Calculated properties

RuIrAlCu [P3m1] | DFT-PBEsol | resistivity times mean free path, ρλ (mean over directions): 10.12 10⁻¹⁶ Ω m² | resistivity times mean free path, ρλ (in the basal plane): 9.412 10⁻¹⁶ Ω m² | resistivity times mean free path, ρλ (along c): 11.93 10⁻¹⁶ Ω m² | Poisson's ratio (Hill average): 0.290 | longitudinal speed of sound in a polycrystal: 5.578 km/s | transverse speed of sound in a polycrystal: 3.032 km/s
Al2 B1 P3 [I-4m2, no. 119], +0.5% uniaxial strain along [100] | DFT-PBEsol | hole mass (harmonic mean over directions): 0.331 m_e | energy relative to the unstrained cell: 0.209 meV/atom | uniaxial stress, positive in tension: 0.796 GPa
B2 cesium chloride, at 3 GPa | DFT-PBEsol | lattice constant a: 3.914 Å | density: 4.662 g/cm³ | mean distance to the nearest neighbour: 3.390 Å | shortest distance from Cl to its first shell of neighbours: 3.390 Å | longest distance from Cl to its first shell of neighbours: 3.390 Å | change in volume: -11.12 %; vs experimental value: CsCl (cubic CsCl type, Pm-3m) at ambient pressure: a = 4.12 Å (quoted experimental value); CsCl (cubic, Pm-3m) at ambient pressure: density 3.99 g/cm³
α-Ti [P63/mmc] | DFT-PBEsol | elastic Debye temperature: 401.0 K; vs experimental value: Debye temperature 420 K (α, calorimetric)
NbSiAs [P4/nmm], -3.6% biaxial strain in the (001) plane | DFT-PBEsol (remark: doubtful: the k-mesh, or the interpolation on it, may be too coarse) | resistivity from phonons at 300 K (in the basal plane): 24.02 μΩ cm | resistivity from phonons at 300 K (along c): 39.82 μΩ cm | electron-phonon coupling constant λ: 0.149 | electrons' mean free path at 300 K: 19.15 nm; vs experimental value: unstrained NbSiAs (P4/nmm): resistivity 410 μΩ cm (300 K)
rock-salt magnesium selenide [Fm-3m, no. 225] | DFT-PBEsol | computed smallest direct gap: 2.503 eV; vs experimental value: MgSe (zincblende, F-43m): band gap 4.0 eV
B2 MgAg [Pm-3m, no. 221], +2.4% biaxial strain in the (110) plane, other dimensions held | DFT-PBEsol (remark: doubtful) | energy relative to the unstrained cell: 10.32 meV/atom
In [I4/mmm], at 1 GPa | DFT-PBEsol | elastic constant C44: 13.37 GPa; vs experimental value: In (tetragonal, I4/mmm) at ambient pressure: C44 6.51 GPa (single crystal)
Ag1 Mo3 [P4/mmm, no. 123] | PET-OMat-S (machine-learned potential) | volume: 16.5 Å³/atom
Al1 Ga2 Sb3 [I-4m2, no. 119] | HSE06@PBE | computed smallest direct gap: 1.019 eV
bcc niobium | DFT (r2SCAN) | lattice constant a: 3.302 Å | density: 8.573 g/cm³ | mean distance to the nearest neighbour: 2.859 Å | shortest distance from Nb to its first shell of neighbours: 2.859 Å | longest distance from Nb to its first shell of neighbours: 2.859 Å; vs experimental value: a = 3.301 Å (bcc, 298 K), density 8.57 g/cm³ (at STP)
Al1 Cu2 Ru1 [P-3m1, no. 164] | DFT-PBEsol | density of states within about 0.2 eV of the Fermi level: 0.809 states/eV per atom | shear modulus (Hill average): 73.98 GPa | Young's modulus (Hill average): 195.3 GPa | elastic constant C11: 291.1 GPa | elastic constant C12: 162.3 GPa | elastic constant C13: 96.61 GPa
anhydrite (CaSO4) [Cmcm] | DFT-PBEsol (remark: without LO-TO splitting) | top optical phonon: 1103 cm-1; vs experimental value: highest zone-centre phonon 1160 cm⁻¹ (Raman)
Bi2 I1 Lu1 O4 [P4/mmm, no. 123] | HSE06@PBE | computed smallest direct gap: 2.935 eV
Cu1 Sn1 [P63/mmc, no. 194], on the lattice of AlCu | DFT-PBEsol | resistivity times mean free path, ρλ (in the basal plane): 4.971 10⁻¹⁶ Ω m² | resistivity times mean free path, ρλ (along c): 7.898 10⁻¹⁶ Ω m²
zirconium monosulfide [P4/nmm, no. 129] | GFN1-xTB (tight binding) | volume: 20.0 Å³/atom; vs experimental value: volume 19.88 Å³/atom (diffraction)